ordered Hf0.25Zr0.25Ti0.5Si2 (Cm, no. 8) was studied in PET-OMAD-S (machine-learned potential), where its atomic volume equals 15.0 Å³ per atom.
Within EAM (force field), intermetallic TiW (Cmmm, no. 65) (+0.8% biaxial strain parallel to (010)) is found to have an atomic volume of 17.0 Å³ per atom.
the thallium yttrium sulfide TlYS2 (R-3m, no. 166) was studied in SevenNet-l3i5 (machine-learned potential), where its atomic volume equals 26.7 Å³ per atom.
ordered Sc0.5In0.5N (Pna21, no. 33) was studied in DFT (PBE), where its atomic volume equals 15.3 Å³ per atom.
Within PBEsol+D3(BJ), tetragonal SrSnO3 (I4/mcm) is found to have an atomic volume of 13.0 Å³ per atom. Experimentally, SrSnO3 (Pnma) has a volume of 13.13 Å³/atom (diffraction).
Within DFT (PBEsol), ordered MnTe0.5Se0.5 (R-3m, no. 166) is found to have an atomic volume of 20.4 Å³ per atom.
MgPbO2 (P4/nmm) was studied in rev-vdW-DF2, where its atomic volume equals 18.3 Å³ per atom.
intermetallic ScZrCo2In (Cmmm, no. 65) (at p = 2.5 GPa) was studied in DFT (LDA), where its atomic volume equals 15.6 Å³ per atom.
Within DFT (PBE), Ca1 Fe1 O1 S1 (Cmc21, no. 36) is found to have an atomic volume of 16.9 Å³ per atom. Experiment gives Ca1 Fe1 O1 S1 (P63mc) a volume of 17.29 Å³/atom (293 K, diffraction).
the gadolinium rhodium indium germanide GdRh4In2Ge4 (I-42m, no. 121) was studied in PBE+U, where its atomic volume equals 19.1 Å³ per atom.
Within PET-OMAD-S (machine-learned potential), ordered Mg0.5Zn0.5SiO3 (Cm, no. 8) (+1% biaxial strain parallel to (100)) is found to have an atomic volume of 10.2 Å³ per atom.
Within DFT (PBEsol), Li3Ag2 (P4/mmm) is found to have an atomic volume of 15.7 Å³ per atom.
R-diniobium pentoxide was studied in DFT (PBE) (remark: doubtful: the pseudopotential, basis or grid may have caused an error), where its atomic volume equals 14.3 Å³ per atom. In experiments on it, the volume is 14.64 Å³/atom (diffraction).
Within DFT (PBEsol), NiAl (R-3m) (+3% biaxial strain in the (0001) plane) is found to have an atomic volume of 12.7 Å³ per atom. Measurements on unstrained NiAl (Pm-3m) find a volume of 11.96 Å³/atom (diffraction).
NaCl-type stannous sulfide was studied in TPSS, where its atomic volume equals 24.6 Å³ per atom. Experiment gives it a volume of 24.39 Å³/atom (diffraction).
Within DFT (PBEsol), ordered Cd0.25Zn0.75Se0.25Te0.75 (P3m1, no. 156) (at p = 4.5 GPa) is found to have an atomic volume of 25.9 Å³ per atom.
Within DFT (PBEsol), the gallium scandium aluminum oxide GaScAl2O6 (Imm2, no. 44) is found to have an atomic volume of 9.3 Å³ per atom.
Within DFT (PBEsol), BaNbMnAs2 (I-4m2) is found to have an atomic volume of 21.7 Å³ per atom.
Within PBE+D3(BJ), Hf1 S1 Se1 (P2/m, no. 10) is found to have an atomic volume of 22.9 Å³ per atom.
ordered Na0.5Li0.5NbO3 (R3, no. 146) (-2.4% biaxial strain parallel to (0001)) was studied in PET-OMat-S (machine-learned potential), where its atomic volume equals 11.6 Å³ per atom.
Within PET-MAD-S 1.6 (machine-learned potential), the titanium carbide Ti8C5 (R-3m, no. 166) is found to have an atomic volume of 12.4 Å³ per atom.
manganese metatitanate-II (at p = 4 GPa) was studied in MACE-MPA-0 (machine-learned potential), where its atomic volume equals 11.1 Å³ per atom. In the lab, MnTiO3 (R-3) at ambient pressure shows a volume of 10.89 Å³/atom (diffraction).
the lead hafnium titanium oxide Pb3HfTi2O9 (Cmmm, no. 65) was studied in DFT (r2SCAN), where its atomic volume equals 12.9 Å³ per atom.
rhombohedral graphite (C) (R-3m) (+1% biaxial strain in the (0001) plane) was studied in rev-vdW-DF2, where its atomic volume equals 8.9 Å³ per atom. Measurements on unstrained C (R-3m) find a volume of 8.74 Å³/atom (diffraction).
ordered GeZr0.5Hf0.5O3 (Pmm2, no. 25) (at p = 3 GPa) was studied in DFT (PBEsol), where its atomic volume equals 13.3 Å³ per atom.
the titanium molybdenum aluminum carbide TiMoAlC (P-3m1, no. 164) was studied in PET-OMat-S (machine-learned potential), where its atomic volume equals 13.7 Å³ per atom.
Within DFT (r2SCAN), the manganese iridium nickel nitride Mn6IrNiN2 (P4/mmm, no. 123) (at p = 10 GPa) is found to have an atomic volume of 9.8 Å³ per atom.
Within DFT (LDA), Ge3 Sb2 Se3 Te3 (C2/m, no. 12) (+2.4% biaxial strain parallel to (001)) is found to have an atomic volume of 26.9 Å³ per atom.
Within DFT (PBE), the scandium tantalum lead germanide ScTaPb2Ge2 (C2, no. 5) (+4.5% biaxial strain parallel to (100)) is found to have an atomic volume of 22.3 Å³ per atom.
Ge1 N4 Si1 Sn1 (Pm, no. 6) (+1% biaxial strain parallel to (001)) was studied in DFT (PBE), where its atomic volume equals 13.5 Å³ per atom.
2H-tungsten(IV) selenide (+0.5% biaxial strain parallel to (0001)) was studied in MACE-MPA-0+D3(BJ) (machine-learned potential), where its atomic volume equals 20.8 Å³ per atom. In experiments on unstrained WSe2 (P63/mmc), the volume is 20.26 Å³/atom (diffraction).
SnSi3 (R3m) (-1.5% uniaxial strain along [0001]) was studied in SCAN, where its atomic volume equals 23.2 Å³ per atom.